Computed values

Pb2CGe [P-4m2] was studied in DFT (LDA), where its volume equals 24 Å^3/atom.
Within DFT-PBE, Ni2AuIn3 [Cmmm] (+2% uniaxial strain along [010]) is found to have a volume of 20 Å^3/atom.
Hg5S2Se2Te [I-4m2] was studied in PBE+D3(BJ), where its volume equals 29 Å^3/atom.
Measurements on ScIr2 (Fd-3m) find a volume of 16.53 Å³/atom (diffraction). Within DFT-PBEsol, cubic Laves phase ScIr2 is found to have a volume of 16 Å^3/atom.
BiAsCr2O6 [R3] was studied in DFT-PBE, where its volume equals 12 Å^3/atom.
Within PET-OMat-S (machine-learned potential), CeMg2Si2-type BaPd2As2 (remark: doubtful: it relaxed to a cell whose proportions differ from the given one's by over 8%) is found to have a volume of 23 Å^3/atom.
In3GaP4 [Cm] was studied in PET-MAD-S 1.6 (machine-learned potential), where its volume equals 24 Å^3/atom.
PbRuO3Se [Amm2] was studied in MACE-MPA-0 (machine-learned potential), where its volume equals 17 Å^3/atom.